post-perovskite calcium iridate by r2SCAN+rVV10 -> atomic volume 11 Å3/atom; vs lab value: volume = 11.31 Å³/atom (205 K, diffraction)
RbF in Amm2 by r2SCAN+rVV10 -> atomic volume 19 Å3/atom; vs lab value: RbF (Fm-3m): volume = 22.43 Å³/atom (diffraction)
FeCoPt2 in R-3m by r2SCAN+rVV10 -> atomic volume 14 Å3/atom
Lu5IrTl2 in I4/mcm by r2SCAN meta-GGA -> atomic volume 25 Å3/atom
palladium sulfide in P4/mmm by r2SCAN+rVV10 -> atomic volume 24 Å3/atom; vs lab value: PdS (P42/m): volume = 17.08 Å³/atom (diffraction)
Ba2CrS3 in P4/nmm by r2SCAN meta-GGA -> atomic volume 27 Å3/atom
CrTa3O6 in P6322 by DFT (PBE) -> atomic volume 12 Å3/atom
K2SrHfO4 in P2/c by r2SCAN meta-GGA -> atomic volume 16 Å3/atom